Crystal & Symmetry & expt. & Method & Remark & Cell volume per atom [Å³/atom] \\
\hline
Ta2WN3 & P-6 & - & rVV10 & - & 11.6 \\
MoNbAlC & #187 & - & GGA-PBEsol & - & 13.7 \\
tetragonal lead titanate & - & volume 12.68 Å³/atom (298 K, diffraction) & PET-OMat-S (machine-learned potential) & doubtful: it relaxed to a cell whose proportions differ from the given one's by over 8% & 14.0 \\
rock-salt zinc oxide & - & ZnO (P63mc): volume 11.90 Å³/atom (298 K, diffraction) & optB88-vdW & - & 10.0 \\